DFT results

| Compound | Space group | Theory | Remark | Calculated band-gap energy [eV] | expt. |
|---|---|---|---|---|---|
| ZnGeTe2 | P3m1, trigonal | r2SCAN+rVV10 | - | 1.23 | - |
| Lu4In2O9 | P-3c1, trigonal | HSE06 | - | 4.27 | - |
| Si31C33 | P-43m, cubic | HSE06 | - | 2.22 | - |
| BaPrCuS3 | Cmcm | r2SCAN+rVV10 | 4f levels left out | 1.32 | BaPrCuS3 (Pnma): band gap = 2.1 eV (powder) |
| PbHgS | P21/m, monoclinic | r2SCAN+rVV10 | - | 0.44 | - |
| SnV2O7 | Pa-3, cubic | DD-RSH-CAM with spin-orbit coupling | - | 6.34 | - |
| BaSn2O5 | Pbam, orthorhombic | HSE06 | - | 3.23 | - |
| PtP2S6 | C2, monoclinic | HSE06 | - | 1.91 | - |